Calculated properties

- GeHf2O6 (space group C222): DFT-PBE (remark: without LO-TO splitting) maximum zone-center phonon frequency (no LO-TO splitting) 953 1/cm
- WSSe (space group P3m1): DFT (LDA) computed bandgap energy 0.42 eV; vs experiment: WSSe (P3m1): optical gap = 1.84 eV (film, 1 layer, photoluminescence band centre)
- ordered Sn₀.₅Si₀.₅O₂ (space group Pmmm): HSE06@PBE computed minimum direct band gap 3.284 eV
- Ti2HfCN2 (space group P3m1): DFT-PBEsol density of states within about 0.2 eV of the Fermi energy 0.351 states/eV per atom
- B3 BeSe, +4.5% [110]/[001] shear strain: DFT-PBEsol ε_s 7.8
- ordered Mg₀.₂₅Zn₀.₇₅O (space group R3m): rigid-ion Morse (force field) mean atomic volume 11.8 Å^3/atom
- ordered Mg₀.₅Zn₀.₅O (space group R3m): DFT-PBEsol energy measured from that of the P3m1 ordering with an unlike-pair fraction of 17% -8.136 meV/atom
- Nb3VCN3 (space group Pmm2), -2% uniaxial strain along [010]: PET-OMAD-S (machine-learned potential) mean atomic volume 10.1 Å^3/atom
- CuTiPSb (space group P3m1), external pressure of 2 GPa: DFT-PBEsol density of states within about 0.2 eV of the Fermi energy 0.398 states/eV per atom, mean magnitude of the group velocity on the Fermi surface 5.560 10⁵ m/s
- Mn3CuAs2 (space group P4mm), +3.6% uniaxial strain along [110]: DFT-PBEsol density of states within about 0.2 eV of the Fermi energy 0.628 states/eV per atom, spin polarisation in the vicinity of the Fermi level -52.26 %, largest single-site spin moment (m_max) 3.134 μB, E_strained − E_unstrained 8.371 meV/atom, axial stress under uniaxial loading (tensile positive) 5.534 GPa
- 1T-PtSe2 (space group P-3m1), +2.4% biaxial strain in the (0001) plane: vdW-DF-C09 density of states within about 0.2 eV of the Fermi energy 0.260 states/eV per atom, E_strained − E_unstrained 11.72 meV/atom, half-trace of the in-plane stress tensor (compression negative) 3.726 GPa
- zinc-blende NiO: MACE-MPA-0 (machine-learned potential) bulk modulus K 150 GPa; vs experiment: NiO (bunsenite, periclase group, Fm-3m): bulk modulus = 195 GPa (adiabatic, from compression data, Birch-Murnaghan fit)
- ScYGaN3 (space group Cm): DFT (LDA) hole conductivity effective mass (directional harmonic mean) 0.479 m0
- wurtzite InP: LAK computed bandgap energy 1.38 eV; vs experiment: InP (P63mc): band gap = 1.42 eV (nanostructure, 300 K, photoluminescence)
- PbSnNF, 2D form, strained -1.2% along both in-plane axes: WC (remark: doubtful: it relaxed to a cell whose proportions differ from the given one's by over 8%) work function 4.92 eV
- Ca₃AsBr₃ (space group Pm3̄m): WC computed bandgap energy 1.51 eV